When WMn₄Al (space group #216) is calculated with PBEsol, the calculated band gap is 0.00 eV.
We ran vdW-DF2 on Ni₈AuInSn₂ (space group #156) (at a pressure of 16 GPa) and found that its calculated band gap is 0.00 eV.
When HfFe₂Pd₉ (space group #123) (biaxial ε_∥ = -1%, (110) plane) is calculated with HSE12s, the calculated band gap is 0.00 eV.
When PbSbAsO₆ (space group #149) (at the lattice parameters of BaSbAsO₆) is calculated with GW (G0W0 from r2SCAN), the calculated band gap is 4.40 eV.
We ran PBEsol+DMFT on Rb₄CuAu₃O₈ (space group #8) (remark: doubtful: the run may have ended in a false, metastable or unconverged electronic or spin state) and found that its calculated band gap is 0.00 eV.
When SrFeRhAs2 (space group C2) is calculated with HSE06, the calculated band gap is 0.00 eV.
We ran HSE06 on KNaCdSnS4 (space group I-4) (+2.25% shear strain between [100] and [001]) and found that its calculated band gap is 3.10 eV.
We ran HSE06 on CoCu₃ (space group #139) and found that its calculated band gap is 0.00 eV.
We ran HSE06 on Cs₄InCuAs₂ (space group #12) and found that its calculated band gap is 0.00 eV.
When MgPbSn₂Se₄ (space group #10) ([100]–[010] shear strain: +3.6%) is calculated with HSE06, the calculated band gap is 0.00 eV.
We ran evGW0@r2SCAN on Tl₂MnSnTe₄ (space group #121) (biaxial ε_∥ = -2%, (001) plane) and found that its calculated band gap is 0.95 eV.
We ran HSE06 on SbNbO₄ (space group #15) and found that its calculated band gap is 3.09 eV. In experiments on SbNbO4 (Pna21), the band gap is 3.1 eV (powder, diffuse reflectance).
When W₂Ti₃C₅ (space group #166) is calculated with PBEsol, the calculated band gap is 0.00 eV.
When Sr₂SnI₆ (space group #166) (at a pressure of 1 GPa) is calculated with HLE17, the calculated band gap is 2.56 eV.
When BaPt₄Ag (space group #216) is calculated with HSE06, the calculated band gap is 0.00 eV.
We ran evGW0@r2SCAN on La2ScAlO6 (space group C2/m) and found that its calculated band gap is 5.89 eV.